Simulation summary

At the HSE06@PBE level, orthorhombic BaPbO3 (uniaxial strain ∥ [100]: -0.5%) (remark: doubtful: the k-points may have missed a band edge, or a crossing of bands) shows a theoretical E_g of 0.50 eV.
According to DFT (PBE), Cd3Cu3P4 (P-42m) (at 6 GPa) has an average volume per atom of 18.4 A^3/atom.
According to PW91, Cs4NbPtF12 (P-3m1, trigonal) (remark: doubtful: it includes the strain energy of another functional's geometry) has a formation energy per atom of -2.80 eV atom⁻¹.
At the DFT (PBEsol) level, BaPbTi2O6 (I4mm) (+0.8% biaxial strain in the (001) plane) shows a lattice parameter a of 5.598 Å, a lattice parameter c of 8.120 Å, a density ρ of 7.000 g/cm3, a nearest-neighbor distance averaged over all atoms of 2.050 Å, a distance from barium to the closest atom in its first coordination shell of 2.755 Å and a longest Ba–neighbour distance in the first coordination sphere of 2.921 Å.
According to rigid-ion Morse (force field), brookite (TiO2) ((001) plane strained biaxially by -1.5%) has an average volume per atom of 10.6 A^3/atom. Experimentally, unstrained TiO2 (Pbca) has a volume of 10.72 Å³/atom (diffraction).
According to PET-OMat-S (machine-learned potential), PdCoSe2 (R-3m) has an incompressibility of 85 GPa.
According to r2SCAN meta-GGA, VHfZrNbO8 (I-4, tetragonal) (3 GPa) has an average volume per atom of 10.6 A^3/atom.
According to DFT (PBE), ReMoO6 (P21/m) (remark: doubtful: it includes the strain energy of another functional's geometry) has a formation energy per atom of -1.69 eV atom⁻¹.